At the rigid-ion Morse (force field) level, tetragonal Ba3 O9 Ti2 Zr1 (P4/mmm) (-1.5% biaxial strain in the (100) plane) shows a strain energy of 6.322 meV per atom and an average in-plane stress (tensile positive) of -5.129 GPa. According to rVV10, hexagonal Al1 B5 Sb6 (P-62m) has a heat of formation of 0.84 eV per atom. According to PBE+D3(BJ), rhombohedral Ga2 S1 Se1 (R3m) has an average volume per atom of 23.1 Å3/atom. Experimentally, unstrained Bi2 Ca1 Mg2 (P-3m1) has a volume of 29.76 Å³/atom (diffraction). At the r²SCAN level, trigonal Bi2 Ca1 Mg2 (P-3m1) (+1% biaxial strain in the (0001) plane) shows an average volume per atom of 30.6 Å3/atom. In experiments on KTaO3 (Pm-3m), the electron mass is 0.8 m_e (perovskite, density-of-states, Seebeck coefficient). According to PBE, KTaO3 (Pm-3m) has a CBM effective mass of 0.41 m₀. Experiment gives Nb (Im-3m) a volume of 17.98 Å³/atom (diffraction). At the revPBE level, fcc Nb shows an average volume per atom of 19.0 Å3/atom. At the PBEsol level, monoclinic Al1 In1 N4 Sc2 (C2/m) (+0.8% uniaxial strain along [100]) shows a min. optical phonon freq. at Γ (imag. as negative) of 148.5 cm⁻¹. According to PBE, Ag3Cu3AlSn (Pm) has a heat of formation of 0.00 eV per atom. At the CHGNet 0.3.0+D3(BJ) (machine-learned potential) level, rhombohedral Br2 Ni1 (R-3m) (+2.4% biaxial strain in the (0001) plane, other dimensions held) shows a min. optical phonon freq. at Γ (imag. as negative) of -28.92 cm⁻¹. At the revPBE level, HfTaNbZrO8 (Cmm2) (+3% uniaxial strain along [100], other dimensions held) (remark: doubtful) shows a N(E) within ~0.4 eV of EF of 0.508 states/eV per atom. As measured, unstrained PbI2 (P-3m1) has a volume of 41.79 Å³/atom (diffraction). According to SevenNet-l3i5+D3(BJ) (machine-learned potential), 2H-PbI2 (P-3m1) (-2.4% biaxial strain in the (0001) plane) has an average volume per atom of 40.9 Å3/atom. At the PBE+D3(BJ) level, hexagonal Br2 Mo1 P2 W1 (P-6m2) (on the lattice of WMoP2I2) shows a net magnetization of 0.09 μB per atom. According to r²SCAN, trigonal Al2 Ga1 P3 (P3m1) has a Voigt–Reuss–Hill shear modulus of 53.93 GPa, a polycrystalline Young's modulus (Hill) of 134.8 GPa, a C11 of 172.8 GPa, a C12 of 54.44 GPa and a C13 of 44.45 GPa. According to r²SCAN, tetragonal Cd1 S2 Zn1 (P-4m2) has an average volume per atom of 22.2 Å3/atom. According to optB88-vdW, hexagonal Ge2 Ni3 Si1 Ti3 (P-6) has a heat of formation of -0.65 eV per atom. At the MACE-MPA-0+D3(BJ) (machine-learned potential) level, WMoSe2Te2 (P-6m2) (remark: without LO-TO splitting) shows a top zone-centre optical mode of 316 cm⁻¹. At the PET-OMAD-S (machine-learned potential) level, hexagonal Nb1 P2 Ta1 (P-6m2) (at 16 GPa) (remark: without LO-TO splitting) shows a top zone-centre optical mode of 448 cm⁻¹. At the PBEsol level, FeB-type MnB (Pnma) (+4.5% biaxial strain in the (001) plane, other dimensions held) shows a mean nearest-neighbour distance of 2.008 Å, a min. Mn–1NN distance of 2.166 Å and a maximum distance from Mn to its first-shell neighbors of 2.243 Å. At the SevenNet-0 (machine-learned potential) level, tetragonal Hf1 O4 Sr2 (I4/mmm) (on the lattice of Sr2TiO4) shows a min. optical phonon freq. at Γ (imag. as negative) of 100.9 cm⁻¹. Measurements on unstrained BaTiO3 (tetragonal, P4mm) find a band gap of 3.2 eV. According to GW (G0W0@PBE), tetragonal BaTiO3 (P4mm) (on the lattice of PbTiO3) has a calculated band-gap energy of 3.58 eV. According to PBE0@PBE, trigonal Al4 S1 Se3 (P3m1) (+3% biaxial strain in the (0001) plane, other dimensions held) has a calculated Eg (direct) of 3.114 eV. According to LDA, orthorhombic Mo1 S8 V2 W1 (Pmm2) (+1.5% biaxial strain in the (010) plane, other dimensions held) (remark: doubtful) has a N(E) within ~0.4 eV of EF of 0.449 states/eV per atom. According to PET-OMat-S (machine-learned potential), monoclinic Al1 Ga2 P4 Tl1 (Pm) has a bulk modulus of 69 GPa. At the SevenNet-l3i5+D3(BJ) (machine-learned potential) level, rhombohedral Al1 In2 O6 Sc1 (R3) (remark: without LO-TO splitting) shows a top zone-centre optical mode of 652 cm⁻¹.